Calculations on W3Sr2O8 in C2/m, monoclinic (-3.6% biaxial strain in the (010) plane, other dimensions held) with PBEsol yield a calculated bandgap energy of 0.0 eV.
With r²SCAN+rVV10, we obtain for ZrBi2Li2O4Se2 in I4/mmm, tetragonal a harmonic mean of the directional hole effective masses of 0.658 m₀.
With r2SCAN, we obtain for CuLiPb2S2F2 in P-4m2, tetragonal (-3.6% biaxial strain in the (001) plane, other dimensions held) an electron effective mass of 0.42 m₀.
With HSE03, we obtain for Ni5GaP in P4/mmm (+1% biaxial strain in the (100) plane) a calculated bandgap energy of 0.0 eV.
With rVV10, we obtain for C4H16B5NO11 in P1 (+1.5% biaxial strain in the (001) plane, other dimensions held) (remark: doubtful: the cell isn't fully relaxed) a harmonic mean of the directional hole effective masses of 9.094 m₀, an energy difference ΔE with respect to the unstrained lattice of 0.656 meV/atom and an average in-plane stress (tensile positive) of 0.672 GPa.
Calculations on HfSn4Se10 in P-3m1 (+0.75% biaxial strain in the (0001) plane) with HSE06@PBE yield a calculated minimum vertical band gap of 1.612 eV.
With rVV10, we obtain for MoZrTi2Se8 in P2/m, monoclinic a cell length a of 6.249 angstrom, a b lattice parameter of 3.595 angstrom, a c-axis length of 12.30 angstrom, a density ρ of 5.494 g/cm^3, a mean nearest-neighbour distance of 2.606 angstrom and a β (conventional cell) of 90.17 degrees.
With optB88-vdW, we obtain for CoNiSi in P63/mmc (remark: doubtful: it includes the strain energy of another functional's geometry) a formation energy from the elements of -0.4 eV atom⁻¹.
With HSE06, we obtain for CaRb2Se2O8 in R-3m, rhombohedral (-0.75% biaxial strain in the (0001) plane) a cell length a of 5.698 angstrom, a c-axis length of 21.95 angstrom, a density ρ of 4.011 g/cm^3, a mean nearest-neighbour distance of 1.864 angstrom, a minimum distance from Ca to its nearest neighbors of 2.523 angstrom and a first-shell Ca bond distance (max.) of 2.523 angstrom.
Calculations on MnAl2Mg2S6 in C2/m, monoclinic with RS-DDH yield a max. atomic spin moment ms of 4.450 μB.
With rev-vdW-DF2, we obtain for Pt2ZrS3Se3 in P3m1, trigonal an average volume per atom of 21 A^3/atom.
With r²SCAN-L, we obtain for MgCu3 in Pm-3m, cubic (on the lattice of Cu3Ag) a density of electronic states g(E) within roughly 0.2 eV on either side of the Fermi level of 0.313 states/eV per atom.
Calculations on C4Cl3CoO4Pb in R3, rhombohedral with rVV10 yield a K0 of 11 GPa.
With r2SCAN, we obtain for PtWS3Se in P3m1, trigonal (remark: doubtful: it includes the strain energy of another functional's geometry) a formation energy from the elements of -0.4 eV atom⁻¹.
Calculations on Zr2NbGe2 in P4/mbm with LDA yield a density of electronic states g(E) within roughly 0.2 eV on either side of the Fermi level of 0.501 states/eV per atom.
Calculations on Y3GeN in Pm-3m, cubic with WC yield a calculated bandgap energy of 0.0 eV.
With MS2, we obtain for Pb2ZnBa in I4/mmm, tetragonal (+1.5% uniaxial strain along [110]) a calculated bandgap energy of 0.0 eV.
With HSEsol, we obtain for Cd6S2SeTe3 in P3m1, trigonal a calculated minimum vertical band gap of 0.730 eV.
Calculations on Fe3B in Pnma (+0.5% uniaxial strain along [001]) with PBEsol yield a net magnetic moment μ of 1.2 μB/atom.
With CHGNet 0.3.0 (machine-learned potential), we obtain for CoN in F-43m, cubic (-2% biaxial strain in the (110) plane) an average volume per atom of 10 A^3/atom.
With PBEsol, we obtain for Mo3V in Fm-3m, cubic an average volume per atom of 15 A^3/atom.
Calculations on NbHf3C2Si2 in P3m1, trigonal (+1.5% uniaxial strain along [1-100]) with PET-OMat-S (machine-learned potential) yield an energy difference ΔE with respect to the unstrained lattice of 2.249 meV/atom and an applied uniaxial stress (σ > 0 for tension) of 3.117 GPa.
Calculations on YGe3O6H3 in R3m, rhombohedral with PBEsol yield a harmonic mean of the directional hole effective masses of 2.277 m₀.
Calculations on Y4In3GaO12 in P-1 with MACE-MPA-0 (machine-learned potential) yield an average volume per atom of 13 A^3/atom.
With r2SCAN, we obtain for Cd3PbSeTe3 in Pmm2, orthorhombic (-0.5% biaxial strain in the (001) plane) an electron effective mass of 0.27 m₀.
With r²SCAN+D3(BJ), we obtain for SnGa2ZnO6 in P-6m2, hexagonal a formation energy from the elements of -1.6 eV atom⁻¹.
With OFR2, we obtain for NbTe2 in Pa-3 (remark: doubtful: it includes the strain energy of another functional's geometry) a formation energy from the elements of -0.1 eV atom⁻¹.
With TM, we obtain for Pt in R-3m, rhombohedral (-2% biaxial strain in the (0001) plane) a density of electronic states g(E) within roughly 0.2 eV on either side of the Fermi level of 1.524 states/eV per atom, an average Fermi velocity of 4.263 10⁵ m/s, an energy difference ΔE with respect to the unstrained lattice of 18.01 meV/atom and an average in-plane stress (tensile positive) of -10.68 GPa.
Calculations on Co2SSe in I-42d, tetragonal with HSE06 yield a calculated bandgap energy of 0.0 eV.
Calculations on PbWO4 in I41/amd with SevenNet-0 (machine-learned potential) yield an average volume per atom of 18 A^3/atom. When PbWO4 (I41/a) is measured, the volume is 14.89 Å³/atom (diffraction).
With rev-vdW-DF2, we obtain for VWSSe3 in P3m1, trigonal a calculated bandgap energy of 0.0 eV.
With r2SCAN, we obtain for Sr3IrO6 in Fm-3m (on the lattice of Ba3IrO6) a max. atomic spin moment ms of 1.689 μB.